Calculated properties

We ran r2SCAN on ScNb3C4 [C2/m] and found that its heat of formation is -0.73 eV atom⁻¹.
As measured, GaAs (F-43m) has an electronic permittivity of 11.1 (square of high-frequency refractive index). We ran r²SCANh on GaAs and found that its ion-clamped dielectric constant is 10.76, its frequency of the softest optical mode at the Brillouin-zone center is 269 cm⁻¹ and its maximum phonon frequency ω_max at Γ (with NAC) is 293 cm⁻¹.
We ran r²SCAN+rVV10 on Zr2GeAsTe2 [P-4m2, #115] and found that its crystallographic density D_x is 6.81 g/cc, its decomposition energy ΔE_d (compound minus competing phases) is 15 meV per atom, its atomisation energy per atom is 4.98 eV atom⁻¹ and its N(E_F) is 0.25 per eV per atom.
We ran r²SCAN's bands fitted to HSE06's (with spin-orbit coupling) on chalcopyrite CdSiAs2 and found that its band gap used in the calculation (HSE06 with spin-orbit coupling) is 1.51 eV.
We ran r2SCAN on Ruddlesden-Popper Ba2ZrO4(001) and found that its ionisation energy is 3.91 eV.
When Li2Cr(CO3)(PO4) [P2_1, #4] is calculated with r²SCAN+U, the heat of formation is -2.29 eV atom⁻¹.
When the (100) surface of Y2MgTe4 [Fd-3m] is calculated with r2SCAN, the specific surface energy is 0.48 J m-2.
Measurements on MgTi2O5 (Cmcm) find a volume of 11.37 Å³/atom (diffraction). We ran r2SCAN on karrooite (MgTi2O5) and found that its average volume per atom is 11.3 Å^3/atom.
When LaAgZnAs2 [P3m1, #156] is calculated with TASK, the calculated min. direct gap minus E_g (TASK mGGA) is 0.00 eV.
Experimentally, MgTa2O6 (P42/mnm) has a band gap of 4.28 eV (absorption edge in optical transmission). When MgTa2O6 [Pbcn] is calculated with HSE06, the calculated band-gap energy is 5.84 eV.
Experimentally, SiC (6H, P63mc) has a hole mass of 1 m_e. Experimentally, SiC (α, P63mc) has an electron mass of 0.6 m_e (averaged effective mass). When 8H-SiC is calculated with a calculation of effective masses (r²SCAN on HSE06's structure, without spin-orbit coupling), the electron density-of-states effective mass is 0.88 mₑ, the hole DOS mass is 2.48 mₑ, the average effective mass of holes is 1.21 mₑ, the smallest vertical gap to the next band up among states near the conduction band edge is 0.04 eV, the lightest principal electron mass is 0.33 mₑ and the maximum directional electron effective mass is 0.62 mₑ.
We ran r²SCAN+rVV10 on Sr5ZrTi4O15(01-15) [R-3m, #166] and found that its specific surface energy is 1.41 J m-2.
When Ti3Ge [I-4, #82] is calculated with r2SCAN (remark: the magnetic order is undecided), the magnetization M is 0.00 μB/atom.
We ran r2SCAN on Zr5Al3N [P6_3/mcm, #193] and found that its crystallographic density D_x is 5.53 g/cc, its decomposition energy ΔE_d (compound minus competing phases) is 53 meV per atom, its atomisation energy per atom is 5.68 eV atom⁻¹ and its N(E_F) is 0.63 per eV per atom.
We ran r²SCAN+rVV10 on ZnSnAsP(001) [I2_12_12_1, #24] (remark: may be polar) and found that its specific surface energy is 1.09 J m-2.
We ran Ziman's formula (on r²SCAN's electron-phonon coupling, with PBEsol's spin-orbit correction) on Re2C [R3m, #160] (spin-orbit: if heavy) and found that its temperature coefficient of the phonon-limited resistivity at 300 K (r2SCAN, with any spin-orbit correction) is 0.393 % per K.